DFT results

## MgScAlO4 (R3m)
WC results
calculated widest gap in the density of states around EF: 4.075 eV
calculated E_gap (HOMO-LUMO): 4.075 eV

## trigonal Co8NbTa2Ti (P3m1), Al substitutional on Co (site 1 of 4), 4.17% Al doping
DFT (PBEsol) results
cell parameter a: 4.710 angstrom
lattice constant c: 7.598 angstrom
mean distance between the dopant and its 6 nearest neighbours: 2.382 angstrom
relative change in mean atomic volume: 0.796 %

## rhombohedral sodium nitrate (R32)
PBE+D3 results
calculated widest gap in the density of states around EF: 2.864 eV
calculated E_gap (HOMO-LUMO): 2.864 eV

## tetragonal FeLaSi (P4/nmm), (100) slab, 6.1 Å slab
DFT (PBEsol) results
work function φ: 2.71 eV
expt.: FeLaSi (P4/nmm): work function = 3.2 eV (powder)

## HfSn3O8 (Pmmm), neutral Sn vacancy (site 3 of 3), 24-atom cell
HSE06 hybrid DFT results
calculated widest gap in the density of states around EF: 0.705 eV
calculated E_gap (HOMO-LUMO): 0.274 eV
net μ_spin per cell: 4 μ_B
largest local spin magnetic moment μ_spin: 0.577 μ_B

## trigonal PbGe7 (P3m1)
GFN1-xTB (tight binding) results
N(E) within ~0.4 eV of EF: 0.116 states/eV per atom

## cubic W3SiC4 (P-43m)
revPBE results
mean atomic volume: 12.5 Å³ per atom

## cubic Co4Fe4V3MnSi4 (P-43m)
DFT (PBE) results
D_calc: 7.214 g cm⁻³
average nearest-neighbor distance ⟨dNN⟩: 2.428 angstrom
cell parameter a: 5.640 angstrom
average distance from V to its 8 nearest neighbors: 2.436 angstrom
average distance from Mn to its 8 nearest neighbors: 2.461 angstrom